DFT results

Compound	Space group	Case	Method	Remark	Result	experiment
Pt<sub>3</sub>Co	No. 221	cobalt-site chromium, 1 in 8	WC	-	electronic DOS in a window of about ±0.4 eV centered on the Fermi energy 1.340 states/eV per atom; spin polarisation near the Fermi level -34.96 %; largest local magnetic moment (spin contribution) 2.404 Bohr magnetons	-
Sr2HfAlO6	Fm-3m	Ca substituting for Sr, 1 in 8	GGA-PBEsol	-	substitution energy 0.40 eV	-
Hg<sub>2</sub>Cd<sub>3</sub>S<sub>3</sub>Se<sub>2</sub>(100) slab	No. 5	14.1 Å film	HSEsol	-	computed minimum direct energy gap 1.733 eV	-
Hg<sub>2</sub>CuBS<sub>4</sub>	No. 82	-	HSE12+SOC	-	computed energy gap 1.59 eV	-
TiIr2	Pnma	-	GGA-PBEsol	-	lattice parameter along the a axis 5.397 Å; unit-cell parameter b 3.862 Å; unit-cell parameter c 8.243 Å; density 16.71 g/cm³; mean nearest-neighbour (NN) spacing 2.658 Å; average distance between Ir and its 12 nearest neighbours 2.721 Å	-
bixbyite In2O3	Ia-3	-	SOGGA11	-	computed max. energy gap near E<sub>F</sub> 1.834 eV; computed ε(lowest unoccupied) − ε(highest occupied) 1.834 eV	band gap 2.95 eV (ceramic, diffuse reflectance)
TiZr<sub>2</sub>Te<sub>6</sub>	-	neutral titanium antisite on the zirconium site in a sheet, 27-atom cell	BEEF-vdW	doubtful	electronic DOS in a window of about ±0.4 eV centered on the Fermi energy 0.380 states/eV per atom	-
Al<sub>4</sub>SeS<sub>3</sub>Cl<sub>4</sub>	No. 156	-	HSE06+D3	-	density 2.385 g/cm³; mean nearest-neighbour (NN) spacing 2.161 Å; lattice parameter along the a axis 7.324 Å; unit-cell parameter c 6.367 Å; average distance between S and its 3 nearest neighbours 2.304 Å; average distance between Se and its 3 nearest neighbours 2.416 Å	-
In<sub>2</sub>K<sub>3</sub>Br<sub>5</sub>(110) slab	No. 139	9.8 Å film	r²SCAN	-	EA 2.25 eV	-
Zn<sub>4</sub>Zr<sub>5</sub>Mg(101) slab	No. 123	9.7 Å film	r²SCAN	-	surface energy per unit area 1.80 J m⁻²	-
Cd2HgTe3	Cmc21	-	r²SCAN	-	bulk modulus B<sub>0</sub> 40 GPa	-
IrGeP	No. 31	-	r²SCAN	-	lattice parameter along the a axis 2.905 Å; unit-cell parameter b 5.388 Å; unit-cell parameter c 6.102 Å	-
Ti4Co7Ge6	Im-3m	Hf substituting for Ti, 1 in 8	GGA-PBEsol	-	lattice parameter along the a axis 7.585 Å; average distance from the dopant site to its 12 nearest neighbors 2.740 Å; ΔV<sub>atom</sub>/V<sub>atom</sub> 0.991 %	-
U2SbN2	P-3m1	S substituting for Sb, 1 in 6	GGA-PBEsol	-	lattice parameter along the a axis 3.809 Å; unit-cell parameter c 7.020 Å; average distance from the dopant site to its 18 nearest neighbors 3.402 Å; ΔV<sub>atom</sub>/V<sub>atom</sub> -1.905 %	-
W<sub>3</sub>TaSSe<sub>7</sub>	No. 8	-	rev-vdW-DF2	-	electronic DOS in a window of about ±0.4 eV centered on the Fermi energy 0.269 states/eV per atom	-
VTi<sub>2</sub>HfSe<sub>8</sub>	No. 10	-	rVV10	-	minimum optical phonon frequency ω<sub>min</sub> at the Γ point (imaginary modes negative) 68.87 cm⁻¹	-
CsYMnBr6	P312	(11-20) surface, 7.0 Å film	MACE-MPA-0 (machine-learned potential)	-	surface energy per unit area 0.08 J m⁻²	-
Ag<sub>2</sub>LaSi<sub>2</sub>(100) slab	No. 139	6.4 Å film	SCAN+rVV10	doubtful: it includes the strain energy of another functional's geometry	surface energy per unit area 1.55 J m⁻²	-
Pt<sub>3</sub>Co<sub>3</sub>Ti<sub>2</sub>	No. 166	-	r²SCAN	doubtful	volume per atom 13.6 A^3/atom	-
HfZr5N5	C2/m	(100) surface, 4.8 Å film	HSE	-	electronic DOS in a window of about ±0.2 eV centered on the Fermi energy 0.398 states/eV per atom	-
Ta<sub>2</sub>TiTe<sub>4</sub>(110) slab	No. 12	10.4 Å film	HSE	-	magnetic moment 0.19 μ_B/atom	-
Hg5Se2Te3	I-4m2	(100) surface, 6.8 Å film	GGA-PBEsol	-	surface energy per unit area 0.20 J m⁻²	-
SnAg<sub>2</sub>	No. 189	silver-site cadmium (13-fold site), 1 in 18	r²SCAN	-	electronic DOS in a window of about ±0.4 eV centered on the Fermi energy 0.302 states/eV per atom	-
Co<sub>4</sub>RhTa	No. 216	tantalum-site hafnium, 1 in 4	GGA-PBEsol	-	electronic DOS in a window of about ±0.4 eV centered on the Fermi energy 1.326 states/eV per atom; spin polarisation near the Fermi level -54.18 %; net spin magnetic moment per cell 22.71 Bohr magnetons; largest local magnetic moment (spin contribution) 1.410 Bohr magnetons	-
antiperovskite PtCr<sub>3</sub>N	-	platinum-site tin, 14.3% Sn	r²SCAN	doubtful: the cells may be in different spin or electronic states, so their differences needn't come from the stated change	net spin magnetic moment per cell 41.69 Bohr magnetons	-
Al<sub>4</sub>In<sub>2</sub>P<sub>5</sub>Sb	No. 8	neutral aluminum monovacancy (site 2 of 4), 36-atom cell	DD-r²SCANH	-	computed ε(lowest unoccupied) − ε(highest occupied) 0.721 eV; net spin magnetic moment per cell 1 Bohr magnetons; largest local magnetic moment (spin contribution) 0.341 Bohr magnetons	-
Zr<sub>2</sub>PdCo<sub>3</sub>Si<sub>4</sub>	No. 21	-	TPSS	doubtful: it includes the strain energy of another functional's geometry	mixing enthalpy with respect to I4/mmm Co<sub>2</sub>ZrSi<sub>2</sub> and I4/mmm Pd<sub>2</sub>ZrSi<sub>2</sub> 30.03 meV per atom	-
WV<sub>6</sub>Si	No. 200	vanadium-site titanium, 1 in 24	r²SCAN	-	lattice parameter along the a axis 4.770 Å; average distance from the dopant site to its 14 nearest neighbors 2.792 Å; ΔV<sub>atom</sub>/V<sub>atom</sub> 0.747 %	-
Zn<sub>2</sub>MgSe<sub>3</sub>(100) slab	No. 119	10.1 Å film	DFT-LDA	-	computed energy gap 1.83 eV	-
Al4NP2As	Pmm2	In substituting for Al (site 2 of 4), 1 in 16	HSE	-	computed max. energy gap near E<sub>F</sub> 1.403 eV; computed ε(lowest unoccupied) − ε(highest occupied) 1.403 eV	-
Cd2SnO4	Pbam	Cr substituting for Sn, 1 in 4	PBEsol+U	-	computed max. energy gap near E<sub>F</sub> 0.456 eV; computed ε(lowest unoccupied) − ε(highest occupied) 0.456 eV	-
In<sub>4</sub>Rh<sub>5</sub>Mn	No. 123	-	PBEsol+DMFT	-	largest long-lived d-shell local moment in the paramagnetic state 4.031 Bohr magnetons; maximum short-time (τ = 0) d-shell moment 4.125 Bohr magnetons	-